| formula | symmetry | case | method | remark | result | experiment |
|---|---|---|---|---|---|---|
| Al1 As1 Ga4 P4 | Imm2, #44 | - | GFN1-xTB (tight binding) | - | volume 22.4 Å³/atom | - |
| N3 Nb1 Ta2 | Cm, #8 | -1.6% biaxial strain in the (001) plane | GGA-PBE | - | volume 10.7 Å³/atom | - |
| B20 RuGe | - | +2% biaxial strain in the (111) plane, other dimensions held | HSE06 hybrid DFT | doubtful: the step to a band edge, which was taken from another method's bands, may not hold here | theoretical smallest direct gap 0.656 eV | unstrained RuGe (B20 cubic, P213): band gap = 0.15 eV (ceramic, electrical resistivity) |
| Sr2PbZrO6 | Fm-3m | at 2.5 GPa | SCAN | - | mean electron mass 0.38 m_e | - |